Task: estimate the EAM (force field) result for the (110) FeCu surface (space group P4/mmm, tetragonal) (film thickness 7.0 Å).
Answer: surface energy σ 1.53 J m⁻²

Task: estimate the r2SCAN+D3(BJ)-ATM result for a 2D sheet of GaTeCl (space group Pnnm, orthorhombic) (number of layers: 1).
Answer: electron affinity χ 4.11 eV

Task: estimate the DFT-LDA result for the point defect V_S^× (site 1 of 3) in ordered ZnS0.5Se0.5 (space group P3m1, trigonal) (36-atom supercell, referenced to the pure elements) (remark: doubtful: it includes the strain energy of another functional's geometry).
Answer: formation energy E_f 4.56 eV

Task: estimate the MACE-MPA-0 (machine-learned potential) result for the point defect Bi_Sn in ordered Sn1.5Ge1.5N4 (space group P-6, hexagonal) (1 in every 6 substituted).
Answer: substitutional energy 2.13 eV

Task: estimate the r2SCAN+D3(BJ)-ATM result for the (010) surface of Si4CGe3 (space group Cm) (3.7 Å film).
Answer: electron affinity χ 4.35 eV

Q: What does DFT-LDA give for a sheet of Y2Se3 (space group R-3m) (3 layers)?
A: The electron affinity χ is 5.05 eV.

Task: estimate the DFT (PBE) result for the (0001) corundum-type In2O3 surface (space group R-3c, rhombohedral) (film thickness 9.8 Å).
Answer: ionization energy 6.42 eV
Experimentally, In2O3 (Ia-3) has an ionisation energy of 8.15 eV.

Q: What does rVV10 give for GeBiSbTe4 (space group R3m, rhombohedral)?
A: The unit-cell edge length a is 4.391 Å, the cell length c is 42.04 Å, the density ρ is 6.486 g cm⁻³, the average nearest-neighbor distance ⟨d_NN⟩ is 3.058 Å and the average interlayer spacing is 14.01 Å.

Q: What does r2SCAN+rVV10 give for Pb substituting for Cu in CuHFCl (space group R3m) (under -1% of biaxial strain in the (0001) plane (on the ordered crystal's own axes), 1 in 8)?
A: The largest atomic spin magnetic moment is 0.157 Bohr magnetons.

Task: estimate the DFT-LDA result for the (11-20) BeMgO2 surface (space group P3m1, trigonal) (film thickness 7.6 Å).
Answer: electron affinity χ 2.25 eV

Task: estimate the r2SCAN meta-GGA result for a neutral Mo vacancy in WMo3 (space group R-3m) (32-atom cell).
Answer: density of states N(E) averaged over approximately E_F ± 0.4 eV 0.529 states/eV per atom

Task: estimate the r2SCAN meta-GGA result for the point defect As_Si (next to 4 Ge, 1 Mo, 1 Si and 4 W) in W2MoGe2Si4 (space group Imm2, orthorhombic) (1 in every 12 substituted).
Answer: density of states N(E) averaged over approximately E_F ± 0.4 eV 0.164 states/eV per atom

Task: estimate the PET-OMat-S (machine-learned potential) result for the point defect Al_Ga^× in ordered LiGa0.5Al0.5Te2 (space group I-4, tetragonal) (32-atom supercell, referenced to the pure elements).
Answer: formation energy E_f -0.35 eV

Task: estimate the DFT-LDA result for the (001) surface of TiO2 (space group Pnma) (4.5 Å film) (remark: doubtful: it includes the strain energy of another functional's geometry).
Answer: surface energy σ 1.08 J m⁻²
Experiment gives TiO2 (rutile, P42/mnm) a mean surface energy of 2.2 J/m² (calorimetry).

Task: estimate the GFN1-xTB (tight binding) result for ordered In0.75Al0.125Ga0.125N (space group Cm, monoclinic).
Answer: volume 16.1 Å3/atom

Task: estimate the r2SCAN meta-GGA result for the point defect V_Sc^× (site 1 of 2) in ordered Sc0.5In0.5N (space group P-1, triclinic) (supercell of 24 atoms).
Answer: calculated widest DOS gap near the Fermi level E_F 1.103 eV and calculated electronic gap between occupied and empty levels 0.000 eV

Task: estimate the DFT (PBEsol) result for InGaSbBi (space group R3m, rhombohedral).
Answer: unit-cell edge length a 4.587 Å, cell length c 87.81 Å, density ρ 6.418 g cm⁻³, average nearest-neighbor distance ⟨d_NN⟩ 2.759 Å and mean interatomic distance between antimony and its 4 nearest neighbouring atoms 2.765 Å

Task: estimate the DFT-LDA result for the point defect S_Se^× in TiMoS2Se2 (space group P-6m2, hexagonal) (24-atom supercell, referenced to the pure elements) (remark: doubtful: it includes the strain energy of another functional's geometry).
Answer: formation energy E_f -0.53 eV

Task: estimate the PET-OMAD-S (machine-learned potential) result for the (110) ordered TiGa0.5Al0.5 surface (space group Pmmm, orthorhombic) (film thickness 11.6 Å).
Answer: surface energy σ 1.75 J m⁻²

Q: What does DFT-LDA give for a neutral Cu interstitial in TaMoS2Se2 (space group P-6m2) (24-atom cell)?
A: The density of states N(E) averaged over approximately E_F ± 0.4 eV is 0.272 states/eV per atom.

Q: What does r2SCAN+rVV10 give for the point defect Pb_Bi (site 1 of 3) in nevskite (BiSe) (1 in every 18 substituted) (remark: doubtful: the moment doesn't fit the electron count, so bands are partly filled on this k-mesh)?
A: The total spin magnetic moment of the cell is 0.556 Bohr magnetons and the largest atomic spin magnetic moment is 0.066 Bohr magnetons.

Task: estimate the DFT (PBEsol) result for the (110) CoNiGeSi surface (space group Pmm2, orthorhombic) (film thickness 6.7 Å).
Answer: average nearest-neighbor distance ⟨d_NN⟩ 2.320 Å, z_max − z_min of the slab's atomic positions 4.665 Å and minimum atomic pair distance r_min 2.282 Å

Task: estimate the LAK result for the point defect H_i^× in NbO2 (space group I4_1/a, tetragonal) (supercell of 24 atoms).
Answer: calculated widest DOS gap near the Fermi level E_F 0.441 eV and calculated electronic gap between occupied and empty levels 0.000 eV
In the lab, NbO2 (distorted rutile (tetragonal), I41/a) shows a band gap of 0.76 eV (film, 300 K, spectroscopic ellipsometry and absorption spectroscopy).

Q: What does DFT-LDA give for a 2D sheet of FeSe (space group P4/nmm, tetragonal) (layer count 4) (remark: doubtful)?
A: The WF is 4.59 eV.
Experiment gives FeSe (P4/nmm) a work function of 5.05 eV (on the (001) face, by laser photoemission, on a cleaved crystal).